Calculated properties

Rh(Co) in cubic ThCoSb [F-43m] (1/8 substitution) was studied in r2SCAN, where its computed widest gap near the Fermi level equals 0.747 eV and its computed gap between filled and empty levels equals 0.747 eV. Ge substituting for Te in AgGaTe2 [I-42d] (1 in 16) was studied in HSE06 (remark: doubtful: the k-points may have missed a band edge, or a crossing of bands), where its computed widest gap near the Fermi level equals 0.724 eV and its computed gap between filled and empty levels equals 0.724 eV. In the lab, undoped AgGaTe2 (I-42d) shows a band gap of 1.15 eV. Within HISS, Co2AsO4Cl [P21/m] is found to have a computed widest gap near the Fermi level of 5.465 eV, a computed gap between filled and empty levels of 5.465 eV and a largest spin moment on one atom of 2.699 μB. Within r2SCAN, Fe(Ta) (site 1 of 2) in β-bismuth tantalate (1/4 substitution) is found to have a computed widest gap near the Fermi level of 0.961 eV and a computed gap between filled and empty levels of 0.961 eV. When undoped BiTaO4 (P-1) is measured, the band gap is 2.77 eV (powder, UV-visible diffuse reflectance).